compound; space group; system; method; remark; result; lab value
LiEu2CuSb2; P-6m2; -; DFT (r2SCAN); -; net moment 2.33 μB per atom; -
LaMn2BiO; Cmcm; -; r2SCAN+rVV10; -; volume 20.7 Å³ per atom; -
Y3Mg13; Im-3m; -; DFT-PBE; -; calculated band gap 0.00 eV; -
Fe2O3; C2/m; element: Fe; PBEsol+U+V (U and V by linear response); -; band gap by PBEsol+U+V 2.74 eV; Fe2O3 (hematite (alpha), R-3c): band gap = 2.03 eV (powder, UV-vis diffuse reflectance)
GaPO4; C2221; -; DFT (r2SCAN); -; "density 3.27 g/cm³; cohesive energy 5.24 eV/atom"; density = 3.26 g/cm³ (orthorhombic (pseudotetragonal), metastable modification, X-ray density)
Mn3RhAl4; Im-3m; -; DFT (r2SCAN); -; lead of parallel spins over the best other order 68 meV per magnetic atom; -
InGaTe2; R3m; -; DFT (r2SCAN); -; electronic permittivity by r2SCAN 8.16; -
Y5Sn3; P63/mcm; -; DFT (r2SCAN); -; "shear modulus 48 GPa; Young's modulus 116 GPa"; -
orthorhombic perovskite CaIrO3; -; -; r2SCAN+rVV10; -; volume 11.3 Å³ per atom; CaIrO3 (Cmcm): volume = 11.30 Å³/atom (100 K, diffraction)
K2NaRhF6; Fm-3m; element: K, temperature: 600, vacancies: 2; PET-MAD, by classical dynamics; an upper limit; "log10 of K's tracer diffusion coefficient (or its upper limit) at 600 K with 2% of its sites empty, in dynamics under a universal potential -7.78 cm²/s; log10 of K's ionic conductivity (or its upper limit) at 600 K with 2% of its sites empty, in dynamics under a universal potential -3.18 S/cm"; -
MnNiAs; P4/nmm; -; DFT (r2SCAN); -; "largest atomic moment 3.79 μB; magnetisation 0.00 T; size of the spin polarisation at Fermi level 0.0 %; lead of parallel spins over the best other order -51 meV per magnetic atom"; -
(H3O)CaF3; R3c; -; DFT-PBE; -; net moment 0.00 μB per atom; -
NaTm2AgTe4; C2/m; -; HSEsol; -; energy of formation -1.25 eV per atom; -
SbPO2F6; P-1; -; r2SCAN+D4; -; net moment 0.00 μB per atom; -
MnI2; Ibam; -; r2SCAN+U+rVV10; -; density 4.30 g/cm³; MnI2 (P-3m1): density = 5.01 g/cm³
wurtzite MgTe; P63mc; -; DFT (r2SCAN); -; "shear modulus 13 GPa; Young's modulus 36 GPa"; -
Fe3VO6; Pna21; -; r2SCAN+U; -; volume 10.7 Å³ per atom; -
calcite-type VBO3; R-3c; -; DFT (r2SCAN); -; energy of formation -2.64 eV per atom; -
MgGa2Te4; I-4; -; an optimally tuned hybrid (PBE-based, with a spin-orbit correction); -; calculated excess of the least direct gap over the band gap, by the optimally tuned hybrid 0.26 eV; -
Co4O(PO4)2Cl; C2; -; r2SCAN+U; -; volume 12.2 Å³ per atom; -
SrLaCuCoO5; Pmm2; -; hybrid DFT (HSE06); -; "largest atomic moment 2.91 μB; magnetisation 0.00 T"; -
TaFe4Al8; I4/mmm; -; DFT (r2SCAN); -; "largest atomic moment 1.89 μB; magnetisation 0.44 T; size of the spin polarisation at Fermi level 5 %; lead of parallel spins over the best other order 21 meV per magnetic atom"; -
Cs2NaBiBr6; Fm-3m; -; DFT (r2SCAN); -; electronic permittivity by r2SCAN 3.35; -
Li5ScS4; R3m; -; DFT (r2SCAN); -; "density 2.02 g/cm³; energy above competing phases 60 meV/atom; cohesive energy 4.03 eV/atom"; -
NaLiS; P-62m; -; DFT (r2SCAN); -; net moment 0.00 μB per atom; -
GdYF6; P2_1/m; ion: F, by: vacancy; the learned potential PET-OMat (on structures that it relaxed and DFT didn't); -; "migration barrier for F by vacancies, by a learned potential 0.12 eV; migration barrier for F by vacancies in all three directions, by a learned potential 0.25 eV"; -
Hf2FeP2; P6_3/mmc; -; DFT (r2SCAN); -; energy of formation -1.02 eV per atom; -
KAt; Pm-3m; -; DFT (r2SCAN); -; volume 43.0 Å³ per atom; -
Li7V2F11; C2/m; -; r2SCAN+U; -; "largest atomic moment 2.20 μB; magnetisation 0.00 T; lead of parallel spins over the best other order -117.8 meV per magnetic atom"; -
TmIr3B2; P6/mmm; -; DFT-PBE; -; "density 15.83 g/cm³; energy above competing phases -39 meV/atom; states at Fermi level 0.33 per eV per atom"; -
LiFeO2; I-42d; -; r2SCAN+U; -; weak magnetisation μ0M 0.6 mT; -
AcMoO3; Pnma; transition: Néel; r2SCAN+U fit to orders, Monte Carlo; -; Néel temperature by the fit to orders 340 K; -